Calculated properties

With an optimally tuned hybrid (PBE-based, with a spin-orbit correction), we obtain for Li2Te in F-43m a calculated energy difference ΔEg between the smallest direct and fundamental band gaps using the optimally tuned (OT) hybrid of 1.12 eV.
Calculations on NbPSe in Immm with r2SCAN+rVV10 yield a flat-surface solar absorptance of 53 %, a −Re(ε)/Im(ε) at a wavelength of 1064 nm of 0.00, a reflectance at 1064 nm of 47 %, a daylight transmittance at a film thickness of 10 nm of 25 %, a reflectivity difference ΔR between polarisations at λ = 1064 nm of 21 points and an intermediate-to-maximum principal plasma frequency ratio of 0.94.
Calculations on PdSeS in P21/c with rev-vdW-DF2 yield a calculated VBM–CBM gap of 0.16 eV. When PdSeS (alloy, Pbca) is measured, the band gap is 0.65 eV.
With r2SCAN+rVV10, we obtain for Na2HgO2 in I4/mmm a formation energy from the elements of -1.23 eV atom⁻¹.